Simulation summary

PBEsol run on Al2PBi (R3m) finished: VRH shear modulus G = 29.12 GPa, Hill-averaged Young's modulus = 74.79 GPa, c11 = 99.75 GPa, c12 = 38.95 GPa, c13 = 31.29 GPa, c33 = 117.9 GPa
MACE-MPA-0 (machine-learned potential) run on Ga5AlP5As (Cm) finished: VRH shear modulus G = 33.48 GPa, Hill-averaged Young's modulus = 87.10 GPa, Poisson's ratio from the Hill-averaged bulk and shear moduli = 0.301, H_V (empirical estimate) = 5.056 GPa, longitudinal wave velocity of the polycrystalline aggregate = 5.456 km s⁻¹, transverse sound velocity v_t of the polycrystalline aggregate = 2.912 km s⁻¹
PET-OMat-S (machine-learned potential) run on MnZnS2 (Cm) finished: VRH shear modulus G = 23.47 GPa, Hill-averaged Young's modulus = 62.52 GPa, Poisson's ratio from the Hill-averaged bulk and shear moduli = 0.332, longitudinal wave velocity of the polycrystalline aggregate = 5.080 km s⁻¹, transverse sound velocity v_t of the polycrystalline aggregate = 2.547 km s⁻¹, elastic-constant Debye temperature T_D = 307.5 K
PET-OMat-S (machine-learned potential) run on CaTiMn4Si4 (C2/m) finished: VRH shear modulus G = 61.21 GPa, Hill-averaged Young's modulus = 158.6 GPa
MACE-MPA-0 (machine-learned potential) run on Sc3GaAlN5 (Cm) finished: VRH shear modulus G = 114.1 GPa, Hill-averaged Young's modulus = 286.6 GPa, Poisson's ratio from the Hill-averaged bulk and shear moduli = 0.256, longitudinal wave velocity of the polycrystalline aggregate = 8.560 km s⁻¹, transverse sound velocity v_t of the polycrystalline aggregate = 4.905 km s⁻¹, elastic-constant Debye temperature T_D = 739.5 K
EAM (force field) run on Fe6Co5Ni (Cmmm) finished: VRH shear modulus G = 63.66 GPa, Hill-averaged Young's modulus = 170.6 GPa, Poisson's ratio from the Hill-averaged bulk and shear moduli = 0.340, longitudinal wave velocity of the polycrystalline aggregate = 5.599 km s⁻¹, transverse sound velocity v_t of the polycrystalline aggregate = 2.760 km s⁻¹, elastic-constant Debye temperature T_D = 409.9 K
PET-MAD-S 1.6 (machine-learned potential) run on ZrPtGe (P-43m) finished: VRH shear modulus G = 29.72 GPa, Hill-averaged Young's modulus = 81.47 GPa, frequency of the highest optical mode at Γ in the computed cell = 263.5 1/cm, total energy with respect to the F-43m-ordered phase = 403.4 meV/atom
MACE-MPA-0 (machine-learned potential) run on Cu2ScGaO4 (P-3m1) finished: VRH shear modulus G = 45.50 GPa, Hill-averaged Young's modulus = 122.3 GPa, c11 = 184.9 GPa, c12 = 76.51 GPa, c13 = 89.40 GPa, c33 = 347.1 GPa
MACE-MPA-0 (machine-learned potential) run on VPtSi (F-43m) finished: VRH shear modulus G = 41.57 GPa, Hill-averaged Young's modulus = 116.2 GPa, c11 = 220.0 GPa, c12 = 173.3 GPa, c44 = 61.15 GPa, Poisson's ratio from the Hill-averaged bulk and shear moduli = 0.398
MACE-MPA-0 (machine-learned potential) run on Rh3Pb2Te2 (R-3m) finished: VRH shear modulus G = 31.16 GPa, Hill-averaged Young's modulus = 80.39 GPa, c11 = 110.5 GPa, c12 = 43.78 GPa, c13 = 45.63 GPa, c33 = 86.46 GPa
PBE+D3(BJ) run on HfPtS2Se2 (Pm) finished: VRH shear modulus G = 25.01 GPa, Hill-averaged Young's modulus = 62.54 GPa, Poisson's ratio from the Hill-averaged bulk and shear moduli = 0.251, hole effective mass m_h* harmonically averaged over directions = 0.727 m_e
PBEsol run on Al4PSb3 (Pmm2) finished: VRH shear modulus G = 31.86 GPa, Hill-averaged Young's modulus = 81.18 GPa, Poisson's ratio from the Hill-averaged bulk and shear moduli = 0.274, H_V (empirical estimate) = 4.811 GPa, longitudinal wave velocity of the polycrystalline aggregate = 5.122 km s⁻¹
PBE run on rock-salt MgS finished: VRH shear modulus G = 51.74 GPa, Hill-averaged Young's modulus = 125.9 GPa, c11 = 138.8 GPa, c12 = 41.63 GPa, c44 = 53.94 GPa
EAM (force field) run on CoNi2Pd (P3m1) finished: VRH shear modulus G = 55.54 GPa, Hill-averaged Young's modulus = 148.5 GPa, c11 = 245.0 GPa, c12 = 134.3 GPa, c13 = 91.99 GPa, c33 = 245.4 GPa
Tersoff (force field) run on c-Si finished: VRH shear modulus G = 57.13 GPa, Hill-averaged Young's modulus = 143.8 GPa, c11 = 169.3 GPa, c12 = 64.18 GPa, c44 = 60.39 GPa, Poisson's ratio from the Hill-averaged bulk and shear moduli = 0.259; vs observed: shear modulus = 64.5 GPa, Young's modulus = 160 GPa (300 K, nominal value), C11 = 167.4 GPa (diamond structure, elastic wave velocity), C12 = 64 GPa (single crystal, 300 K), C44 = 79.62 GPa (cubic, single crystal, 298 K), Poisson's ratio = 0.28 (cubic)
MACE-MPA-0 (machine-learned potential) run on Cu2GaAl2 (P3m1) finished: VRH shear modulus G = 34.98 GPa, Hill-averaged Young's modulus = 93.65 GPa, c11 = 147.4 GPa, c12 = 85.50 GPa, c13 = 54.66 GPa, c33 = 186.9 GPa
MACE-MPA-0 (machine-learned potential) run on NaBiTe2 (Fdd2) finished: VRH shear modulus G = 11.60 GPa, Hill-averaged Young's modulus = 28.52 GPa, energy per atom referenced to the P4/mmm structure = -75.04 meV/atom, Poisson's ratio from the Hill-averaged bulk and shear moduli = 0.229, longitudinal wave velocity of the polycrystalline aggregate = 2.367 km s⁻¹, transverse sound velocity v_t of the polycrystalline aggregate = 1.403 km s⁻¹
PET-OMat-S (machine-learned potential) run on TiWCo2 (P4/mmm) finished: VRH shear modulus G = 56.12 GPa, Hill-averaged Young's modulus = 154.7 GPa, c11 = 342.8 GPa, c12 = 111.4 GPa, c13 = 187.9 GPa, c33 = 252.3 GPa
PET-MAD-S 1.6+D3(BJ) (machine-learned potential) run on TaNbP2 (Imm2) finished: VRH shear modulus G = 101.5 GPa, Hill-averaged Young's modulus = 254.7 GPa, Poisson's ratio from the Hill-averaged bulk and shear moduli = 0.255, longitudinal wave velocity of the polycrystalline aggregate = 5.871 km s⁻¹, transverse sound velocity v_t of the polycrystalline aggregate = 3.367 km s⁻¹, elastic-constant Debye temperature T_D = 445.9 K
PBEsol run on Ba3In2O6 (I4/mmm) finished: VRH shear modulus G = 38.37 GPa, Hill-averaged Young's modulus = 102.0 GPa, c11 = 142.6 GPa, c12 = 108.6 GPa, c13 = 60.16 GPa
MEAM (force field) run on MnFe2Co2 (Fmmm) finished: VRH shear modulus G = 70.80 GPa, Hill-averaged Young's modulus = 188.1 GPa
PBEsol run on BaSrZr2O6 (Pmm2) finished: VRH shear modulus G = 84.17 GPa, Hill-averaged Young's modulus = 213.8 GPa, Poisson's ratio from the Hill-averaged bulk and shear moduli = 0.270, longitudinal wave velocity of the polycrystalline aggregate = 6.796 km s⁻¹, transverse sound velocity v_t of the polycrystalline aggregate = 3.813 km s⁻¹
MACE-MPA-0 (machine-learned potential) run on cubic NbN, lattice fixed to that of ZrN finished: VRH shear modulus G = 42.00 GPa, Hill-averaged Young's modulus = 115.5 GPa, c11 = 298.3 GPa, c12 = 83.27 GPa, c44 = 19.65 GPa, Poisson's ratio from the Hill-averaged bulk and shear moduli = 0.376; vs observed: unstrained NbN (Fm-3m): shear modulus = 165 GPa (Voigt average of elastic constants measured by neutron scattering), Young's modulus = 400 GPa (sound velocity), C11 = 608 GPa (295 K, neutron scattering), C12 = 134 GPa (295 K, neutron scattering), C44 = 117 GPa (295 K, neutron scattering), Poisson's ratio = 0.26 (sound velocity)
PET-OMAD-S (machine-learned potential) run on Ge3C (P3m1) finished: VRH shear modulus G = 33.96 GPa, Hill-averaged Young's modulus = 91.11 GPa, c11 = 145.7 GPa, c12 = 49.78 GPa, c13 = 73.19 GPa, c33 = 196.0 GPa
PET-OMat-S (machine-learned potential) run on Bi2RuAlO6 (R-3) finished: VRH shear modulus G = 60.38 GPa, Hill-averaged Young's modulus = 157.0 GPa, Poisson's ratio from the Hill-averaged bulk and shear moduli = 0.300, longitudinal wave velocity of the polycrystalline aggregate = 4.865 km s⁻¹, transverse sound velocity v_t of the polycrystalline aggregate = 2.599 km s⁻¹, elastic-constant Debye temperature T_D = 378.3 K
PET-OMAD-S (machine-learned potential) run on TiVRe (Imma) finished: VRH shear modulus G = 58.88 GPa, Hill-averaged Young's modulus = 160.6 GPa, Poisson's ratio from the Hill-averaged bulk and shear moduli = 0.364, longitudinal wave velocity of the polycrystalline aggregate = 5.134 km s⁻¹, transverse sound velocity v_t of the polycrystalline aggregate = 2.373 km s⁻¹, elastic-constant Debye temperature T_D = 322.0 K
PET-OMat-S (machine-learned potential) run on TiMoRuCo (Pmmm) finished: VRH shear modulus G = 42.15 GPa, Hill-averaged Young's modulus = 118.1 GPa, Poisson's ratio from the Hill-averaged bulk and shear moduli = 0.401, longitudinal wave velocity of the polycrystalline aggregate = 5.331 km s⁻¹, transverse sound velocity v_t of the polycrystalline aggregate = 2.165 km s⁻¹, elastic-constant Debye temperature T_D = 302.6 K
PET-MAD-S 1.6 (machine-learned potential) run on Li3AuBr4 (I4/mmm) finished: VRH shear modulus G = 13.61 GPa, Hill-averaged Young's modulus = 35.90 GPa, c11 = 71.03 GPa, c12 = 32.89 GPa, c13 = 19.48 GPa, c33 = 36.01 GPa
LDA run on CaGe2 (P63mc) finished: VRH shear modulus G = 38.31 GPa, Hill-averaged Young's modulus = 94.16 GPa, energy per atom referenced to the R-3m structure = 0.49 meV/atom, Poisson's ratio from the Hill-averaged bulk and shear moduli = 0.229, longitudinal wave velocity of the polycrystalline aggregate = 4.868 km s⁻¹, transverse sound velocity v_t of the polycrystalline aggregate = 2.886 km s⁻¹
SevenNet-0 (machine-learned potential) run on ZrAlMo4N6 (P-3m1) finished: VRH shear modulus G = 99.19 GPa, Hill-averaged Young's modulus = 271.3 GPa, c11 = 442.5 GPa, c12 = 252.6 GPa, c13 = 269.5 GPa, c33 = 674.3 GPa
PBE+D3(BJ) run on BaCl2 (P-3m1) finished: VRH shear modulus G = 6.00 GPa, Hill-averaged Young's modulus = 15.87 GPa, energy per atom referenced to the Pnma structure = 142.1 meV/atom, Poisson's ratio from the Hill-averaged bulk and shear moduli = 0.322
SevenNet-l3i5 (machine-learned potential) run on SiGe (Cm) finished: VRH shear modulus G = 39.36 GPa, Hill-averaged Young's modulus = 101.2 GPa